DFT results

ZrRuIrAl (space group Imm2) was studied in r²SCAN, where its lattice constant a equals 4.442 Å, its lattice constant b equals 4.443 Å, its lattice constant c equals 6.282 Å, its density equals 11.02 g/cm³, its mean distance to the nearest neighbour equals 2.720 Å and its mean distance from Al to its 8 nearest neighbours equals 2.720 Å.

Within r²SCAN, MgLaRh4 (space group F-43m) is found to have a lattice constant a of 7.497 Å, a density of 9.061 g/cm³ and a mean distance to the nearest neighbour of 2.794 Å.

Within r²SCAN, MgTi5 (space group P-6m2) is found to have a lattice constant a of 2.955 Å, a lattice constant c of 14.29 Å, a density of 4.051 g/cm³ and a mean distance to the nearest neighbour of 2.841 Å.

CdSnS (space group P2_1/m) was studied in PBEsol, where its lattice constant a equals 6.226 Å, its lattice constant b equals 4.005 Å, its lattice constant c equals 6.461 Å, its density equals 5.956 g/cm³, its mean distance to the nearest neighbour equals 2.643 Å and its mean distance from Cd to its 6 nearest neighbours equals 3.001 Å.

ZrSn2S2Se4 (space group P3m1) (uniaxial strain ∥ [0001]: -1.2%) was studied in r²SCAN+D3(BJ), where its lattice constant a equals 3.769 Å, its lattice constant c equals 18.11 Å, its density equals 5.284 g/cm³, its mean distance to the nearest neighbour equals 2.646 Å, its shortest distance from S to its first shell of neighbours equals 2.570 Å and its longest distance from S to its first shell of neighbours equals 2.605 Å.

Within r²SCAN, Li2YO6I (space group R-3) (at a pressure of 8 GPa) is found to have a lattice constant a of 5.028 Å, a lattice constant c of 14.89 Å, a density of 4.977 g/cm³, a mean distance to the nearest neighbour of 1.903 Å, a shortest distance from Li to its first shell of neighbours of 1.895 Å and a longest distance from Li to its first shell of neighbours of 1.895 Å.

Within r²SCAN, Pt3AuAl8 (space group Pm-3m) is found to have a lattice constant a of 5.933 Å, a density of 7.936 g/cm³ and a mean distance to the nearest neighbour of 2.559 Å.

orthorhombic barium indate was studied in r²SCAN, where its lattice constant a equals 16.71 Å, its lattice constant b equals 6.135 Å, its lattice constant c equals 5.983 Å, its density equals 6.329 g/cm³, its mean distance to the nearest neighbour equals 2.215 Å and its shortest distance from In to its first shell of neighbours equals 2.042 Å. Measurements on it find a = 16.754, b = 6.105, c = 5.973 Å (diffraction, on the paper's own axes).